Simulation summary

crystal & space group & method & remark & highest phonon wavenumber at q = 0 (without LO–TO splitting) [1/cm] & experiment \\
\hline
delafossite CuInO$_2$ & - & BLYP & without LO-TO splitting & 604 & highest zone-centre phonon = 678 cm⁻¹ (3-layer polytype, powder, Raman) \\
TmPO4 & I41/amd & r²SCAN0 & without LO-TO splitting & 1110 & highest zone-centre phonon = 1065 cm⁻¹ (single crystal, 295 K, polarised Raman scattering) \\
pyrope (Mg$_3$Al$_2$Si$_3$O$_{12}$) & - & B3LYP & without LO-TO splitting & 1058 & - \\
CuAs$_2$O$_4$ & P4$_2$/mbc & r²SCAN+rVV10 & without LO-TO splitting & 785 & highest zone-centre phonon = 806.4 cm⁻¹ (tetragonal trippkeite (schafarzikite type), 295 K, Raman spectroscopy) \\
rock-salt EuTe & Fm-3m & HSE & without LO-TO splitting & 101 & EuTe (Fm-3m): highest zone-centre phonon = 109.5 cm⁻¹ (film, 5 K, far-infrared transmission) \\
rocksalt KBr & Fm$\bar{3}$m & GGA-PBE & without LO-TO splitting & 100 & KBr (Fm-3m): highest zone-centre phonon = 115 cm⁻¹ (film, far-infrared transmission) \\
1T-ZrSe2 & P-3m1 & r²SCAN+D4 & without LO-TO splitting & 251 & - \\
potassium gadolinium fluoride K$_3$GdF$_6$ & P2$_1$/c & LAK & without LO-TO splitting & 462 & - \\